Computed values

HSE06 hybrid DFT run on Mg3NiO4 (space group Pm-3m, #221) finished: volume = 9.2 Å^3/atom
r2SCAN+D3(BJ) run on SrGa2H6 (space group R3m, #160) finished: volume = 14.7 Å^3/atom
DFT-LDA run on YAu2Al (space group Fm-3m, #225) finished: volume = 18.6 Å^3/atom
HISS run on La2CuBiS5 (space group Ima2, #46) finished: volume = 21.8 Å^3/atom
GGA-PBEsol run on Bi2InO4F (space group C2/m) finished: volume = 13.9 Å^3/atom
r2SCAN meta-GGA run on cubic BaF2, -1.6% biaxial strain parallel to (110) finished: volume = 19.4 Å^3/atom [lab value: unstrained BaF2 (Fm-3m): volume = 19.86 Å³/atom (diffraction)]
PET-OMAD-S (machine-learned potential) run on HfPb2GeO8 (space group Cmmm) finished: volume = 12.5 Å^3/atom
HISS run on TaNbNi (space group P4/nmm, #129) finished: volume = 15.3 Å^3/atom